Simulation summary

SevenNet-0+D3(BJ) (machine-learned potential) gives BaFCl (space group F-43m) (at 4 GPa) an elastic constant C11 of 76.76 GPa, an elastic constant C12 of 44.42 GPa and an elastic constant C44 of -9.50 GPa.
GGA-PBEsol gives a sheet of Sn3ZnO4 (remark: doubtful) an electron affinity of 2.81 eV.
GGA-PBEsol gives Co3Fe3Si2 (space group R3m, #160) ((0001) biaxial strain, ε = +1%) a net magnetic moment of 1.31 μB per atom. In experiments on unstrained Fe1.5Co1.5Si (alloy, Fm-3m), the saturation moment per atom is 1.405 μB (1.8 K, SQUID magnetometry).
SevenNet-0 (machine-learned potential) gives NiCo3C2 (space group Pm, #6) a volume of 9.3 Å³ per atom.